{"formula": "akimotoite (MgSiO3)", "case": "germanium on the magnesium site, 1/8 substitution", "xc": "r2SCAN+rVV10", "energy of substitution [eV]": 6.23}
{"formula": "Fe5 Ni3 Pd1 Pt1", "sg": "P4mm, no. 99", "xc": "HSE06", "remark": "doubtful: it includes the strain energy of another functional's geometry", "enthalpy of formation [eV/atom]": -0.24}
{"formula": "Y6ZnSe5", "sg": "C2/m", "xc": "vdW-DF2", "remark": "doubtful: it includes the strain energy of another functional's geometry", "enthalpy of formation [eV/atom]": -1.53}
{"formula": "M'-type YTaO4", "case": "tin on the yttrium site, 1/4 substitution", "xc": "HSE06", "remark": "doubtful: the run may have ended in a false, metastable or unconverged electronic or spin state", "calculated widest gap in the density of states around EF [eV]": 3.055, "calculated energy gap between occupied and unoccupied states [eV]": 0.000, "lab value": "undoped YTaO4 (P2/c): band gap = 5.1 eV (powder, absorption edge and luminescence excitation)"}
{"formula": "Hf7ZrC2N2", "sg": "C2", "xc": "PBEsol", "cell volume per atom [Å³/atom]": 15.8}
{"formula": "SrIn2N2", "sg": "P63/mmc", "case": "(11-20) surface, 3.5 Å film", "xc": "HSE06", "calculated Eg (direct) [eV]": 1.369}
{"formula": "Mg2SeI2", "case": "Sb substituting for Se in a sheet, 1 in 7", "xc": "N12-SX", "calculated widest gap in the density of states around EF [eV]": 1.566, "calculated energy gap between occupied and unoccupied states [eV]": 1.351, "total spin moment per cell [Bohr magnetons]": 1, "largest on-site spin moment [Bohr magnetons]": 0.449}
{"formula": "Cu6 La2 P3", "sg": "P31m, no. 157", "case": "neutral native lanthanum interstitial, supercell size: 33 atoms", "xc": "HSE06", "DOS within ~0.4 eV of EF [states/eV per atom]": 0.273}
{"formula": "(100)-oriented Al4 Ga1 N5 surface", "sg": "I-4, no. 82", "case": "d_slab = 13.9 Å", "xc": "HSE06", "average nearest-neighbor distance [angstrom]": 1.866, "z_max − z_min of the slab's atomic positions [angstrom]": 13.35, "shortest interatomic contact [angstrom]": 1.808}
{"formula": "Mo2 Ni1 Ru3", "sg": "Cm, no. 8", "xc": "SevenNet-0 (machine-learned potential)", "cell volume per atom [Å³/atom]": 14.0}
{"formula": "O5 Si1 Sr3", "sg": "P4/ncc, no. 130", "case": "bismuth on the strontium site (6-fold site), 1/12 substitution", "xc": "DD-RSH-CAM", "remark": "doubtful", "calculated widest gap in the density of states around EF [eV]": 3.170}
{"formula": "Ga1 Ni1 V4", "sg": "Cmmm, no. 65", "xc": "PBEsol", "bulk modulus [GPa]": 195}
{"formula": "(100)-oriented Au2 Ca2 Cu1 surface", "sg": "Immm, no. 71", "case": "d_slab = 6.3 Å", "xc": "r²SCAN", "average nearest-neighbor distance [angstrom]": 2.759, "z_max − z_min of the slab's atomic positions [angstrom]": 4.113, "shortest interatomic contact [angstrom]": 2.576}
{"formula": "LaY2Ag3", "sg": "P4/mmm", "xc": "r²SCAN", "cell volume per atom [Å³/atom]": 25.0}
{"formula": "Ru1 Se2", "sg": "C2/m, no. 12", "case": "2D slab, 1 monolayer", "xc": "SG4", "remark": "doubtful: it includes the strain energy of another functional's geometry", "enthalpy of formation [eV/atom]": -0.34}
{"formula": "Ga2 In3 Mg1 O8", "sg": "Imm2, no. 44", "xc": "vdW-DF3-opt1", "remark": "doubtful: it includes the strain energy of another functional's geometry", "energy of mixing ΔE_mix (reference states: MgGa5O8 and MgIn5O8, both in space group F-43m) [meV/atom]": 15.87}
{"formula": "Ag1 Ti1 Zr1", "sg": "P4/nmm, no. 129", "xc": "PBEsol", "bulk modulus [GPa]": 119}
{"formula": "Cd4 Mg1 S3 Se2", "sg": "P1, no. 1", "case": "neutral cadmium-site vacancy (site 3 of 4), 30 atoms per supercell, pure elements as reference", "xc": "PBEsol", "remark": "doubtful", "formation enthalpy [eV]": 3.75}
{"formula": "(100)-oriented Nb2 Si2 Ta1 surface", "sg": "P4/mbm, no. 127", "case": "d_slab = 13.4 Å", "xc": "r2SCAN+SOC", "specific surface energy [J/m^2]": 2.59}
{"formula": "(001)-oriented Au1 Pd2 Zr2 surface", "sg": "Cmcm, no. 63", "case": "d_slab = 9.7 Å", "xc": "HSE06", "work function φ [eV]": 3.97}
{"formula": "Ge2 I6 Mg1", "sg": "C2/m, no. 12", "case": "2D slab, 1 monolayer", "xc": "HSE06", "remark": "doubtful: it includes the strain energy of another functional's geometry", "enthalpy of formation [eV/atom]": -0.69}
{"formula": "Ag1 In1 S1 Se1", "sg": "I2_12_12_1, no. 24", "case": "gallium on the indium site, 1/8 substitution", "xc": "PBEsol", "calculated energy gap between occupied and unoccupied states [eV]": 0.138}
{"formula": "In1 P1", "case": "boron on the indium site, 1/16 substitution", "xc": "r²SCAN", "length of lattice vector a [angstrom]": 5.817, "mean distance between the dopant and its 4 nearest neighbours [angstrom]": 2.072, "change in cell volume per atom [%]": -4.499}
{"formula": "(001)-oriented Cr1 Hf1 Si1 surface", "sg": "Pnma, no. 62", "case": "d_slab = 11.7 Å", "xc": "r²SCAN", "work function φ [eV]": 4.20}